Calculated properties

Crystal	Space group	System	Functional	Remark	Result	lab value
Ni4Si	Cmmm, no. 65	-	SOGGA	-	energy of formation -0.2 eV per atom	-
ordered HfS0.5Se1.25Te0.25	P3m1, no. 156	-	r²SCAN+D3(BJ)	-	volume 25 Å³ per atom	-
ZrVTe4	P-3m1	1 + 1 superlattice	PBEsol+DMFT	-	theoretical band gap 0.0 eV	-
MgTaPtAu	P4/mmm	2 + 2 superlattice	OFR2	-	theoretical band gap 0.0 eV	-
Ti2AlInN	P2/m	1 + 1 superlattice	DFT (PBEsol)	-	volume 15 Å³ per atom	-
NbTiC	P3m1, no. 156	1 + 1 superlattice	r²SCAN+SOC	doubtful: it includes the strain energy of another functional's geometry	energy of formation -0.7 eV per atom	-
LaYAl2O6	P4/mmm	1 + 1 superlattice	DFT (LDA)	-	energy of formation -3.7 eV per atom	-
YBiO3	P3m1	1 + 1 superlattice	DFT (r2SCAN)	-	bulk modulus 127 GPa	-
ordered Hf0.5Zr0.5NiAuSi2	P-4m2, no. 115	1 + 1 superlattice	PET-OMat-S (machine-learned potential)	-	shear modulus (Hill average) 48.13 GPa; Young's modulus (Hill average) 130.8 GPa; Poisson's ratio (Hill average) 0.359; longitudinal speed of sound in a polycrystal 4.764 km/s; transverse speed of sound in a polycrystal 2.234 km/s; elastic Debye temperature 301.0 K	-
NiCo2Fe2Ir	P2, no. 3	1 + 1 superlattice	DFT (PBEsol)	-	volume 11 Å³ per atom	-
ordered Zr0.5Ti0.5S	Pmma, no. 51	1 + 1 superlattice	PET-MAD-S 1.6 (machine-learned potential)	-	energy of formation -1.7 eV per atom	-
CuBaAs	P63/mmc, no. 194	-	vdW-DF2	-	density of states within about 0.4 eV of the Fermi level 0.144 states/eV per atom	-
delafossite AgAlO2	R-3m	-	MACE-MPA-0 (machine-learned potential)	-	energy of formation -2.1 eV per atom	-
ordered MnRhCoAl0.5Ga0.5	P-4m2, no. 115	1 + 1 superlattice	DFT (r2SCAN)	-	density of states within about 0.4 eV of the Fermi level 0.670 states/eV per atom; spin polarisation near the Fermi level 3.97 %; shear modulus (Hill average) 94.85 GPa; Young's modulus (Hill average) 239.5 GPa; largest spin moment on one atom 3.527 μB; orbital moment of the most magnetic element 0.022 μB	-
ordered RhAl0.5Ga0.5	P-3m1, no. 164	3 + 3 superlattice	PET-MAD-S 1.6 (machine-learned potential)	-	shear modulus (Hill average) 85.94 GPa; Young's modulus (Hill average) 222.6 GPa; Poisson's ratio (Hill average) 0.295; longitudinal speed of sound in a polycrystal 5.604 km/s; transverse speed of sound in a polycrystal 3.022 km/s; elastic Debye temperature 423.4 K	-
Fe2InS2	I4/mmm	-	PBEsol+DMFT	-	largest lasting moment of a d shell in the paramagnet 0.184 μB; largest instantaneous moment of a d shell 1.787 μB; mass enhancement of the quasiparticles 1.321	-
LuScSe4	P4mm	3 + 3 superlattice	PET-OMat-S (machine-learned potential)	-	energy of formation -1.4 eV per atom	-
ordered Ta0.5Nb0.5Ir3	P-3m1, no. 164	2 + 2 superlattice	DFT (r2SCAN)	-	volume 15 Å³ per atom	-
NiCoRh2Mo4	Pmm2, no. 25	1 + 1 superlattice	WC	doubtful: it includes the strain energy of another functional's geometry	energy of formation -0.1 eV per atom	-
YSc2Pd3	P4/mmm	-	DFT (LDA)	-	density of states within about 0.4 eV of the Fermi level 0.703 states/eV per atom	-
δ′-Ti2N	-	-	DFT (r2SCAN)	-	lattice constant a 4.135 Å; lattice constant c 8.864 Å; density 4.810 g/cm³; mean distance to the nearest neighbour 2.052 Å; mean distance from N to its 6 nearest neighbours 2.067 Å	a = 4.14, c = 8.805 Å (δ', 298 K, nominal composition, outside single-phase range); Ti2N (P42/mnm): density 4.913 g/cm³ (X-ray density)
LaFI2	-	2D sheet, two layers, turned 180°, I over La	vdW-DF-cx	-	theoretical band gap 2.6 eV	-
ZnTi2N	R-3m, no. 166	-	DFT (PBEsol)	-	density of states within about 0.4 eV of the Fermi level 0.597 states/eV per atom	-
ZrTiSe2S2	P21/m	2 + 2 superlattice	HSE06+D3(BJ)	-	energy of formation -1.5 eV per atom	-
HfTi2CrC2N2	Cm, no. 8	2 + 2 superlattice	DFT (PBEsol)	-	density of states within about 0.4 eV of the Fermi level 0.354 states/eV per atom; spin polarisation near the Fermi level 5.08 %; largest spin moment on one atom 1.880 μB	-
IrGe	P63/mmc, no. 194	-	DFT (PBEsol)	-	volume 16 Å³ per atom	IrGe (Pnma): volume 15.37 Å³/atom (diffraction)
In2Cu2Au2NiCo	P-4m2, no. 115	1 + 1 superlattice	DFT (r2SCAN)	not the ground state	volume 15 Å³ per atom	-
Ti2W4MnCo	P21/m	2 + 2 superlattice	DFT (r2SCAN)	-	net moment 0.2 μB per atom	-
FeMnWMoV4	Pmm2, no. 25	1 + 1 superlattice	HISS	-	theoretical band gap 0.0 eV	-
Al2SeSBrCl	Pm, no. 6	2 + 2 superlattice	mTASK	-	onset of strong absorption (10 per μm) 6.724 eV; reflectance at 589 nm 8.488 %; refractive index at 589 nm 1.822; extinction coefficient at 589 nm 0.000; refractive index at 193 nm 2.383; extinction coefficient at 193 nm 0.084	-
SnCdPb2Se4	P2/m, no. 10	-	DFT (r2SCAN)	-	lattice constant a 7.348 Å; lattice constant b 4.248 Å; lattice constant c 7.395 Å; density 7.334 g/cm³; mean distance to the nearest neighbour 2.960 Å; β of the conventional cell 109.5 °	-
alpha-Ti	-	-	revTPSS	-	density of states within about 0.4 eV of the Fermi level 1.296 states/eV per atom	-